DFT results

1. trigonal Nb<sub>2</sub>C [P-3m1, trigonal], P at the C position (P<sub>C</sub>), -1% biaxial strain in the (0001) plane, 1/9 doping: GGA-PBEsol DOS within ~0.4 eV of E<sub>F</sub> 0.486 states/eV per atom
2. β-Si3N4 [P63/m], (0001) surface, 7.3 Å film: PW91 (remark: doubtful: it includes the strain energy of another functional's geometry) surface energy per unit area 2.71 J/m2 [measured: Si3N4 (phase not stated): mean surface energy = 1.8 J/m² (clean powder)]
3. MgZnSn2O6 [R3], neutral Sn interstitial, 40-atom cell, from the pure elements: GGA-PBEsol (remark: doubtful: it includes the strain energy of another functional's geometry) E<sub>form</sub> 5.47 eV
4. rhombohedral NaAsF6 [R-3], Mo substituting for As, 1 in 4: GGA-PBEsol net μ<sub>spin</sub> per cell 1 μ_B, maximum local spin moment 0.812 μ_B
5. TaNbS2Se2 [P-6m2], Sc substituting for Nb, 1 in 4: PBE+D3(BJ) DOS within ~0.4 eV of E<sub>F</sub> 0.587 states/eV per atom
6. tetragonal ordered Al<sub>0.2</sub>Ga<sub>0.8</sub>As [I-4, tetragonal]: LDA calculated widest gap in the density of states around E<sub>F</sub> 0.762 eV, calculated highest occupied to lowest unoccupied eigenvalue gap 0.762 eV [measured: Al0.2Ga0.8As (alloy, F-43m): band gap = 1.76 eV (film, low temperature, -400 mV bias, photocurrent onset)]
7. monoclinic InGa<sub>2</sub>Al<sub>3</sub>N<sub>6</sub> [Cm, monoclinic]: GGA-PBEsol calculated E<sub>g</sub>^dir 2.423 eV
8. orthorhombic ordered Sn<sub>0.5</sub>Ge<sub>0.5</sub> [Pmna, orthorhombic], (100) face, hydrogen-terminated film, 4.3 Å thick: r²SCAN surface energy referenced to the bulk and molecular H<sub>2</sub> 0.352 J/m2
9. orthorhombic ordered Hf<sub>0.5</sub>Ti<sub>0.5</sub>Si<sub>2</sub> [F222, orthorhombic]: RPBE (remark: doubtful: it includes the strain energy of another functional's geometry) ΔE<sub>f</sub> -0.47 eV per atom
10. inverse spinel MgGa<sub>2</sub>O<sub>4</sub> [Imma, orthorhombic], neutral antisite Ga on the Mg sublattice (Ga<sub>Mg</sub>), 28-atom supercell, referenced to the pure elements: SevenNet-l3i5 (machine-learned potential) E<sub>form</sub> 3.08 eV
11. Cu3Au-type PtNi<sub>3</sub>, neutral C in an interstitial position (C<sub>i</sub>), supercell of 32 atoms, under nickel-rich conditions: GGA-PBE E<sub>form</sub> 0.67 eV
12. monoclinic Si<sub>6</sub>ON<sub>7</sub> [Pm, monoclinic], short dopant–dopant distance: r²SCAN (remark: doubtful: it includes the strain energy of another functional's geometry) defect–defect interaction energy (negative if attractive) -2.764 eV
13. Mg3ZnO4 [R-3m], neutral Mg vacancy (site 2 of 2), 32-atom cell: GGA-PBE net μ<sub>spin</sub> per cell 1.974 μ_B, maximum local spin moment 0.195 μ_B
14. trigonal ordered Ta<sub>0.5</sub>Nb<sub>0.5</sub>C [P-3m1, trigonal], (10-10) face, 8.1 Å thick layer: SevenNet-0 (machine-learned potential) surface energy per unit area 2.09 J/m2
15. α-cristobalite SiO<sub>2</sub> [P4<sub>1</sub>2<sub>1</sub>2, tetragonal], (001) face, 7.1 Å thick layer: TPSS (remark: doubtful: it includes the strain energy of another functional's geometry) surface energy per unit area 2.05 J/m2 [measured: SiO2 (amorphous): mean surface energy = 0.26 J/m² (296 K, total surface energy (enthalpy), heat of solution)]
16. tolbachite (CuCl2) [C2/m], Au substituting for Cu, 25% Au: PBE+D3(BJ) cell length a 7.116 Å, b 3.361 Å, lattice parameter c 6.723 Å, mean dopant–neighbour distance over the 4 closest atoms 2.363 Å, per-atom volume change ΔV/V<sub>0</sub> 4.971 %
17. hexagonal NbWSe<sub>4</sub> [P-6m2, hexagonal], P at the Se position (P<sub>Se</sub>) (next to 3 W), on 1 of 16 sublattice sites: r2SCAN+D3(BJ) DOS within ~0.4 eV of E<sub>F</sub> 0.475 states/eV per atom
18. zinc-blende GaP: HSEsol calculated E<sub>g</sub> 2.26 eV [measured: band gap = 2.26 eV (300 K)]
19. tetragonal HfTa<sub>2</sub>C<sub>3</sub> [I4/mmm, tetragonal]: revTPSS DOS within ~0.4 eV of E<sub>F</sub> 0.290 states/eV per atom
20. trigonal ordered In<sub>0.75</sub>Ga<sub>0.25</sub>Te<sub>0.25</sub>Se<sub>0.75</sub> [P3m1, trigonal], As at the Se position (As<sub>Se</sub>) (site 1 of 3), on 1 of 12 sublattice sites: PET-OMat-S+D3(BJ) (machine-learned potential) ΔE<sub>sub</sub> 1.01 eV
21. tetragonal Ga<sub>2</sub>AlPAs<sub>2</sub> [I-4m2, tetragonal]: GGA-PBEsol (remark: doubtful) static dielectric constant κ 13.4
22. KTiPBr [R3m], (11-20) surface, 5.7 Å film: GGA-PBEsol (remark: doubtful: the cells may differ in a second way, such as a distortion that only some of them made, so their differences needn't come from the stated change) surface energy per unit area 0.26 J/m2
23. cubic Laves phase SrPd<sub>2</sub> [Fd-3m, cubic], neutral H in an interstitial position (H<sub>i</sub>), 24-atom supercell: GGA-PBEsol maximum displacement of a host atom from its unrelaxed position 0.088 Å
24. Ga3SbAs2 [P3m1], (11-20) surface, 4.2 Å film: GGA-PBE surface energy per unit area 0.37 J/m2
25. monoclinic ScAl<sub>2</sub>In<sub>3</sub>N<sub>6</sub> [P2/m, monoclinic]: GGA-PBEsol conduction-band effective mass 0.18 m0
26. wurtzite AlP [P6<sub>3</sub>mc, hexagonal], (10-10) face, 13.5 Å thick layer: GGA-PBE E<sub>vac</sub> − E<sub>VBM</sub> 5.68 eV
27. rhombohedral SnSb<sub>2</sub>S<sub>2</sub>Te<sub>2</sub> [R3m, rhombohedral], 2D form, 1 layer thick: r2SCAN+rVV10 (remark: doubtful: it includes the strain energy of another functional's geometry) ΔE<sub>f</sub> -0.20 eV per atom
28. NaCl-type CdS, (001) face, 13.6 Å thick layer: vdW-DF2 surface energy per unit area 0.44 J/m2
29. rhombohedral MgZn<sub>2</sub>S<sub>3</sub> [R3m, rhombohedral]: GGA-PBEsol cell length a 3.851 Å, lattice parameter c 28.45 Å, density 3.426 g/cm³, mean nearest-neighbour distance 2.339 Å, shortest interatomic contact 2.320 Å
30. SnPS3 [R-3], sheet, 2 layers: LDA conduction-band effective mass 0.76 m0
31. wurtzite BP: HSEsol calculated E<sub>g</sub>^dir 3.603 eV [measured: BP (F-43m): smallest direct gap = 4.25 eV (film, photo- and electroreflectance)]
32. tetragonal PtCuAl<sub>4</sub> [P4/mmm, tetragonal]: GGA-PBE DOS within ~0.2 eV of E<sub>F</sub> 0.344 states/eV per atom, VRH shear modulus G 42.46 GPa, polycrystalline Young's modulus (Hill) 112.7 GPa, elastic stiffness coefficient c<sub>11</sub> 166.7 GPa, elastic stiffness coefficient c<sub>12</sub> 69.30 GPa, elastic stiffness coefficient c<sub>13</sub> 85.75 GPa